DFT results

Q: What does DFT-PBE give for a (010)-oriented Ca2 Pt1 Zn1 surface [Amm2, #38] (8.5 Å film)?
A: The surface energy γ is 0.69 J/m2.

Task: estimate the DFT-PBE result for C2 Si1 Ta1 [R3m, #160].
Answer: mean atomic volume 12.4 Å³ per atom

Q: What does DFT-PBEsol give for AgBiCr2O8 [I-4]?
A: The lattice parameter a is 5.042 angstrom, the cell length c is 11.54 angstrom, the density is 6.211 g/cm3, the average nearest-neighbor distance ⟨d<sub>NN</sub>⟩ is 1.792 angstrom and the Cr–neighbour distance averaged over the 4 closest atoms is 1.661 angstrom.
As measured, it has a = 5.106, c = 11.909 Å (diffraction).

Task: estimate the hybrid DFT (HSE06) result for the (11-20) surface of B2AlP2As [P3m1] (7.0 Å film).
Answer: VBM depth below vacuum 5.89 eV